Simulation summary

When SnSi4C5 in Cm (+1% uniaxial strain along [010], other dimensions held) is calculated with DFT-PBEsol, the hole effective mass mh* harmonically averaged over directions is 0.637 m₀, the strain energy is 1.492 meV per atom and the uniaxial stress (tension positive) is 4.240 GPa.
When antifluorite Na2Se in Fm-3m (+2% biaxial strain in the (110) plane) is calculated with PET-OMat-S (machine-learned potential), the volume per atom is 28 Å3/atom. As measured, unstrained Na2Se (Fm-3m) has a volume of 26.31 Å³/atom (diffraction).
When α-Hf is calculated with DFT-PBE, the c33 is 195.1 GPa, the c44 is 53.68 GPa, the νH is 0.283, the isotropic aggregate VP is 3.710 km s⁻¹, the polycrystalline shear wave velocity is 2.042 km s⁻¹ and the θD^el is 240.3 K. Experiment gives it a C33 of 197 GPa (hexagonal, single crystal, 298 K), a C44 of 55.7 GPa, a Poisson's ratio of 0.3 (polycrystal, 97% Hf, 2.8% Zr), a longitudinal speed of sound of 3.86 km/s (ultrasonic), a transverse speed of sound of 2000 m/s (hcp) and a Debye temperature of 252 K (99.96% purity).
We ran DFT-PBEsol on TiV₂NbO₈ in Immm and found that its longest Ti bond length in the first coordination shell is 1.968 Å.
When Sr6N2BiP in Fm-3m is calculated with PBEsol+D3(BJ), the volume per atom is 25 Å3/atom.
When NbVO5 in Cm (+1.6% biaxial strain in the (001) plane) is calculated with DFT-PBEsol (remark: doubtful), the lowest optical-branch frequency at the BZ center (negative for an imaginary mode) is -35.52 cm⁻¹.
We ran DFT-PBE on Pt₃NiGe₂Si₂ in Pm and found that its computed band-gap energy is 0.0 eV.
When LuGaAl₂S₆ in R3 is calculated with HSE06@PBE, the computed minimum direct energy gap is 2.670 eV.
We ran PBE+D3(BJ) on CuInBr₄ in C2/m (1 GPa) and found that its computed minimum direct energy gap is 0.489 eV.
When OsSb2 in Pnnm (+2% uniaxial strain along [100], other dimensions held) is calculated with DFT-PBEsol, the lowest optical-branch frequency at the BZ center (negative for an imaginary mode) is 91.25 cm⁻¹.
When InBSb₂ in P4̄m2 is calculated with PET-OMat-S (machine-learned potential), the ΔEf is 0.4 eV/atom.
When orthorhombic OsB2 in Pmmn is calculated with DFT (r2SCAN), the volume per atom is 9 Å3/atom. As measured, OsB2 (Pmmn) has a volume of 9.14 Å³/atom (diffraction).